{"compound": "Na2InAlSe4", "space_group": "I-4", "method": "DFT-PBEsol", "static ε_r": 8.6}
{"compound": "Fr3CsBr4F4", "space_group": "Amm2", "method": "DFT-PBEsol", "lowest q = 0 optical phonon frequency ν_opt (minus sign if imaginary) [1/cm]": 28.01}
{"compound": "AlB3N4", "space_group": "P-43m", "system": "-1.5% uniaxial strain along [111]", "method": "GFN1-xTB (tight binding)", "strain energy per atom [meV per atom]": 2.672, "uniaxial stress σ (positive in tension) [GPa]": -7.954}
{"compound": "Al2SnSi3O11", "space_group": "P1", "method": "SevenNet-l3i5+D3(BJ) (machine-learned potential)", "mean atomic volume [A^3/atom]": 13.6}
{"compound": "HfSbBi", "space_group": "P4/nmm", "method": "DFT-PBEsol", "mean atomic volume [A^3/atom]": 25.2}
{"compound": "BaAuIn3", "space_group": "I4mm", "method": "MS0", "mean atomic volume [A^3/atom]": 27.4}
{"compound": "SbSe5", "space_group": "P2/m", "method": "r2SCAN-L", "formation energy from the elements [eV/atom]": 0.01}
{"compound": "NaBaSF", "space_group": "P4/nmm", "system": "+3.6% uniaxial strain along [001]", "method": "DFT-PBEsol", "static ε_r": 12.3}
{"compound": "GaAl4PAs4", "space_group": "Imm2", "system": "at 6 GPa", "method": "GFN1-xTB (tight binding)", "mean atomic volume [A^3/atom]": 20.4}
{"compound": "TaRhAl", "space_group": "Imma", "system": "on the lattice of TaCuAl", "method": "hybrid DFT (HSE06)", "computed energy gap [eV]": 0.00}
{"compound": "HfVF6", "space_group": "Fm-3m", "method": "DFT-PBEsol", "remark": "without LO-TO splitting", "maximum zone-center phonon frequency (no LO-TO splitting) [1/cm]": 624}
{"compound": "Ti3Zn2Ga", "space_group": "P4/mmm", "system": "+1.5% biaxial strain in the (001) plane", "method": "hybrid DFT (HSE06)", "lowest q = 0 optical phonon frequency ν_opt (minus sign if imaginary) [1/cm]": 104.7}
{"compound": "Y2Ni6B", "space_group": "Fm-3m", "method": "r2SCAN+rVV10", "density of electronic states g(E) within roughly 0.2 eV on either side of the Fermi level [states/eV per atom]": 0.685}
{"compound": "Cd2HgZnS4", "space_group": "P-4m2", "method": "GAM", "lowest q = 0 optical phonon frequency ν_opt (minus sign if imaginary) [1/cm]": 28.71}
{"compound": "LaSF", "space_group": "P-6m2", "method": "DFT (LDA)", "mean atomic volume [A^3/atom]": 18.7, "measured": "LaSF (P4/nmm): volume = 18.96 Å³/atom (diffraction)"}
{"compound": "B2 NiMn", "space_group": "Pm-3m", "system": "+1.6% uniaxial strain along [110], other dimensions held", "method": "rSCAN", "density of electronic states g(E) within roughly 0.2 eV on either side of the Fermi level [states/eV per atom]": 0.547, "avg. Fermi velocity v_F [10⁵ m/s]": 4.131, "spin polarisation in the vicinity of the Fermi level [%]": -41.30, "largest atomic spin magnetic moment [Bohr magnetons]": 3.868}
{"compound": "CsNaCaH4", "space_group": "I4mm", "method": "DFT-PBEsol", "formation energy from the elements [eV/atom]": -0.27}
{"compound": "Sn2HfGeN4", "space_group": "Cm", "method": "DFT-PBEsol", "mean atomic volume [A^3/atom]": 15.2}
{"compound": "SrNi2Si2N", "space_group": "I4/mmm", "system": "+3% uniaxial strain along [100], other dimensions held", "method": "MACE-MPA-0 (machine-learned potential)", "remark": "without LO-TO splitting", "maximum zone-center phonon frequency (no LO-TO splitting) [1/cm]": 687}
{"compound": "Sc2Co3Ga", "space_group": "R-3m", "method": "HSE03", "mean atomic volume [A^3/atom]": 13.9}
{"compound": "TiGaTa2C4", "space_group": "P2/m", "method": "DFT-PBEsol", "density of electronic states g(E) within roughly 0.2 eV on either side of the Fermi level [states/eV per atom]": 0.228, "Voigt–Reuss–Hill shear modulus [GPa]": 156.5, "E_VRH [GPa]": 394.4, "Poisson's ratio ν_H in the Hill approximation": 0.260, "speed of sound (longitudinal, polycrystalline) [km s⁻¹]": 6.838, "v_t (polycrystal) [km s⁻¹]": 3.895}
{"compound": "LuInSe2", "space_group": "Cm", "method": "r2SCAN0", "mean atomic volume [A^3/atom]": 27.9}
{"compound": "TiCuB", "space_group": "Cmcm", "system": "-2.25% biaxial strain in the (001) plane", "method": "DFT (r2SCAN)", "longest B bond length in the first coordination shell [Å]": 1.766, "(001) out-of-plane strain [%]": 1.357}
{"compound": "Pt8AgAu", "space_group": "P2/m", "method": "optB88-vdW", "remark": "doubtful: it includes the strain energy of another functional's geometry", "Pt4Ag–Pt4Au mixing energy (R-3m endmembers as reference) [meV per atom]": -6.290}